Calculated properties

YSb(BO3)2 (space group R-3, rhombohedral) was studied in DFT (PBE), where its volume per atom equals 12 Å3/atom.
Within DFT (PBE), NaH2F3 (space group Cmcm, orthorhombic) is found to have a volume per atom of 12 Å3/atom.
Within r2SCAN+rVV10, RbRuO3 (space group Pm-3m, cubic) is found to have a net magnetic moment μ of 0.0 μ_B/atom.
Within the RPA on the volume (on PBEsol's orbitals), KLaTe2 (space group R-3m) is found to have a RPA atomic volume of 38.34 Å3/atom. In the lab, it shows a volume of 38.36 Å³/atom (diffraction).
Within DFT (r2SCAN), NaLu2TaO4F4 (space group I-4, tetragonal) is found to have an electronic contribution to the dielectric constant from r2SCAN of 3.09.
Within DFT (r2SCAN), LaCo12B6 (space group R-3m, rhombohedral) is found to have a heat of formation of -0.2 eV per atom.
Within DFT (r2SCAN), K2MnS2 (space group Ibam) is found to have a maximum local magnetic moment of 4.06 μB, a μ_0M_s of 0.00 T and an energy by which FM order is favored over the best competing order of -203 meV per magnetic atom. Experiment gives it an ordered moment of 2.279 μB (orthorhombic K2MnS2 type, single crystal, for Mn, 4 K, single-crystal neutron diffraction).
NbReO4Cl4 (space group Cm, monoclinic) was studied in DFT (r2SCAN), where its calculated bandgap equals 2.1 eV.